Calculated properties

WO3 in Pm-3m, +2.4% biaxial strain in the (001) plane, other dimensions held by GW (G₀W₀@LDA) → calculated E_gap 0.99 eV; vs experiment: unstrained WO3 (phase not stated): band gap 2.8 eV (orthorhombic)
Ba3TaTi2O9 in P4/mmm, -1.5% uniaxial strain parallel to [100] by SevenNet-l3i5 (machine-learned potential) → volume 13.5 Å³/atom
ordered Zn0.5Cd0.5Ni2O4 in F-43m by DFT-LDA → volume 9.9 Å³/atom
MnFeCo2 in Imm2, biaxial ε_∥ = -2.4%, (001) plane by GGA-PBEsol (remark: doubtful) → E_strain 18.44 meV atom⁻¹
Al3NPAs in P3m1, +2% (0001) biaxial strain, out-of-plane dimension fixed by r2SCAN meta-GGA → lowest optical phonon frequency at Γ (imaginary shown as negative) 89.09 cm^-1
TiSiO4 in C2, +4.5% uniaxial strain parallel to [001] by GGA-PBEsol → volume 18.6 Å³/atom
ordered W0.75Mo0.25O3 in Amm2, +2.4% strain along [010], no Poisson relaxation by r2SCAN meta-GGA (remark: doubtful) → hole eff. mass (directional harmonic avg.) 1.645 m_e, E_strain 8.014 meV atom⁻¹
hexagonal FeGe in P6/mmm by r2SCAN meta-GGA (remark: doubtful) → E_form 0.00 eV per atom
Zr3Si3N8 in C2 by GLLB-SC (remark: doubtful) → hole eff. mass (directional harmonic avg.) 1.764 m_e
CoNiAl2 in Pmn21 by BLYP → E_form -0.37 eV per atom
Si2CGe in P3m1 by DFT-LDA → volume 14.9 Å³/atom
Mn3FeAs4 in Pm by SevenNet-l3i5 (machine-learned potential) → volume 14.1 Å³/atom
TiBiFe2O6 in R3, P = 1.5 GPa by DFT-LDA (remark: not the ground state) → electronic DOS in a window of about ±0.2 eV centered on the Fermi energy 0.579 states/eV per atom, spin polarization P close to the Fermi level -99.92 %, maximum local spin moment 3.934 Bohr magnetons
Ta3Mo2CrN6 in C2/m by r2SCAN meta-GGA → electronic DOS in a window of about ±0.4 eV centered on the Fermi energy 0.355 states/eV per atom
TaSF2 in P4/mmm, +1% biaxial strain in the (001) plane by GGA-PBEsol → out-of-plane strain normal to (001) -0.117 %
GaSe, 2D sheet by GGA-PBEsol → ionization potential 5.85 eV
Au3CdNiSe4 in P-43m by GGA-PBE → E_form 0.01 eV per atom
SrAl2ZrO6 in P4/mmm by PBE+U → electron band mass 0.60 m_e
AgSbS2 in R3m by GGA-PBEsol → electron band mass 0.16 m_e
NiPd in R-3m by SevenNet-0 (machine-learned potential) → volume 13.3 Å³/atom
AgNiSeTe in R3m, P = 12 GPa by AM05 → volume 17.1 Å³/atom
Lu2ScInN4 in I-4m2, -0.75% biaxial strain in the (110) plane by DFT-LDA → calculated minimum direct energy gap 0.449 eV
ordered Ta0.5Nb0.5Co3 in P4/mmm, +2% strain along [100], no Poisson relaxation by GGA-PBE → calculated E_gap 0.00 eV
Cu2HOI in Pnma by PBE+D4 (remark: doubtful: it includes the strain energy of another functional's geometry) → E_form -0.39 eV per atom
ordered Hf0.25Zr0.75O2 in I-42m, biaxial ε_∥ = +1.5%, (110) plane by GGA-PBEsol → calculated E_gap 4.10 eV
Zr2NiCo3 in R-3m by GGA-PBE → D_calc 8.398 g/cm3, mean nearest-neighbour (NN) spacing 2.581 Å, cell parameter a 4.897 Å, c lattice constant 11.94 Å, mean distance between the nickel site and the 6 closest atoms 2.441 Å
Sn2Si4C3Ge3 in Cm by r2SCAN meta-GGA → E_form 0.38 eV per atom
ordered CdS0.125Te0.875 in Pmmm by PET-OMAD-S (machine-learned potential) → volume 26.1 Å³/atom
ZrPd5 in F-43m by GGA-PBE → cell parameter a 7.362 Å, D_calc 10.38 g/cm3, mean nearest-neighbour (NN) spacing 2.749 Å
B1 CsCl, +1% uniaxial strain parallel to [111] by GGA-PBEsol → volume 41.2 Å³/atom; vs experiment: unstrained CsCl (Fm-3m): volume 43.24 Å³/atom (diffraction)
Tl2Pb2CuO6 in I4/mmm, P = 2.5 GPa by DFT-LDA → electronic DOS in a window of about ±0.4 eV centered on the Fermi energy 0.100 states/eV per atom
zinc-blende CdS in F-43m, +3% (001) biaxial strain, out-of-plane dimension fixed by Stillinger-Weber (force field) → E_strain 19.33 meV atom⁻¹, average in-plane normal stress (+ tensile, − compressive) 3.937 GPa